Calculated properties

Task: estimate the DFT (r2SCAN) result for the (010) surface plane of orthorhombic MnCoP [Pnma, No. 62] (3.4 Å thick layer).
Answer: magnetic moment 1.60 μB/atom

Task: estimate the DFT (LDA) result for CuAu-type NiPt.
Answer: magnetic moment 0.51 μB/atom
Measurements on Ni0.5Pt0.5 (alloy, Fm-3m) find a saturation moment per atom of 0.22 μB (average moment per atom).

Task: estimate the DFT (PBE) result for the (111) surface plane of L12 MnPt₃ (6.7 Å thick layer).
Answer: magnetic moment 1.09 μB/atom

Task: estimate the LDA (VWN) result for the (111) surface plane of L12 Pd₃Fe [Pm-3m, No. 221] (4.5 Å thick layer).
Answer: magnetic moment 1.04 μB/atom

Q: What does DFT (r2SCAN) give for the (10-10) surface of CrFe2 [P-3m1] (13.7 Å film) (remark: doubtful)?
A: The magnetic moment is 1.35 μB/atom.

Q: What does revPBE give for the (001) surface plane of gamma-Fe (14.0 Å thick layer) (remark: not the ground state)?
A: The magnetic moment is 2.57 μB/atom.

Task: estimate the DFT (PBEsol) result for the (11-20) surface plane of rhombohedral MnFePtNi [R3m, No. 160] (8.0 Å thick layer) (remark: not the ground state).
Answer: magnetic moment 1.78 μB/atom

Q: What does DFT (r2SCAN) give for a (111) film of Cr (about 7 Å thick, with Mn for the outermost Cr) (remark: doubtful)?
A: The magnetic moment is 0.41 μB/atom.

Q: What does DFT (LDA) give for a (11-20) film of CoCu (with a thickness of about 7 Å)?
A: The magnetic moment is 0.78 μB/atom.

Task: estimate the DFT (PBEsol) result for a sheet of TiCrBr₅Cl.
Answer: magnetic moment 0.50 μB/atom

Task: estimate the DFT (LDA) result for a sheet of FeOCl [Pmmn] (2 layers).
Answer: magnetic moment 1.32 μB/atom

Task: estimate the hybrid DFT (HSE06) result for rocksalt HoS.
Answer: magnetic moment 1.98 μB/atom

Task: estimate the DFT (PBE) result for the (11-20) surface plane of rhombohedral PdNi [R-3m, No. 166] (5.3 Å thick layer).
Answer: magnetic moment 0.57 μB/atom

Task: estimate the DFT (PBEsol) result for the (100) surface plane of monoclinic NiCu [C2/m, No. 12] (16.2 Å thick layer).
Answer: magnetic moment 0.11 μB/atom

Task: estimate the DFT (r2SCAN) result for HfVTe4 [P2/m].
Answer: magnetic moment 0.25 μB/atom

Q: What does r²SCAN0 give for monoclinic Ni₃Cl₅Br [Cm, No. 8]?
A: The magnetic moment is 0.67 μB/atom.